DFT results

HSEsol run on LuZr₃In₂ (space group #164), on the lattice of HfZr3In2 (remark: without LO-TO splitting) finished: top optical phonon = 217 cm-1
r2SCAN meta-GGA run on PbCd₅Te₂S₄ (space group #1) finished: bulk modulus = 40 GPa
HISS run on InTeS (space group #63), at 4.5 GPa finished: volume = 24.2 Å³/atom
MS1 run on Cs₂TaBiO₆ (space group #225) finished: volume = 15.3 Å³/atom
DFT (PBEsol) run on AgAuGa₂Te₄ (space group #1) finished: density = 7.121 g/cm³, mean distance to the nearest neighbour = 2.618 Å, lattice constant a = 4.344 Å, lattice constant b = 7.266 Å, lattice constant c = 8.113 Å, mean distance from Au to its 4 nearest neighbours = 2.689 Å
MS1 run on NaIrTe2 (space group P63/mmc), -0.75% biaxial strain in the (0001) plane finished: volume = 25.6 Å³/atom
DFT-LDA run on Au₄AgIn (space group #12), +1.6% uniaxial strain along [001] finished: volume = 17.2 Å³/atom
HSE06 hybrid DFT run on HfTi₂Sn (space group #47) finished: volume = 19.2 Å³/atom
r2SCAN meta-GGA run on Zr₂Tl (space group #139) finished: energy of formation = -0.14 eV/atom
r2SCAN meta-GGA run on In₇PAs₆ (space group #160), -2% uniaxial strain along [11-20] finished: lattice constant a = 4.301 Å, lattice constant c = 73.98 Å, density = 5.473 g/cm³, mean distance to the nearest neighbour = 2.613 Å, shortest distance from In to its first shell of neighbours = 2.563 Å, longest distance from In to its first shell of neighbours = 2.644 Å
DFT (PBEsol) run on CsSnSb (space group #156) finished: volume = 39.7 Å³/atom
DFT (PBEsol) run on V₂Rh₃ (space group #71), at 16 GPa finished: lowest optical phonon at the zone centre (negative if imaginary) = 103.4 cm⁻¹
HSE06+D3(BJ) run on ZrS₂ (space group #166), at 0.5 GPa finished: calculated band gap = 1.15 eV; vs measured: ZrS2 (1T octahedral layered, P-3m1) at ambient pressure: band gap = 1.68 eV
r2SCAN meta-GGA run on ScAlN2 (space group R3m), at 12 GPa (remark: without LO-TO splitting) finished: top optical phonon = 766 cm-1
r2SCAN meta-GGA run on Ta₂Si₃C₄Ge (space group #119) (remark: doubtful) finished: density of states within about 0.2 eV of the Fermi level = 0.493 states/eV per atom
r2SCAN meta-GGA run on BiTaO4 (space group C2/c) finished: energy of formation = -2.38 eV/atom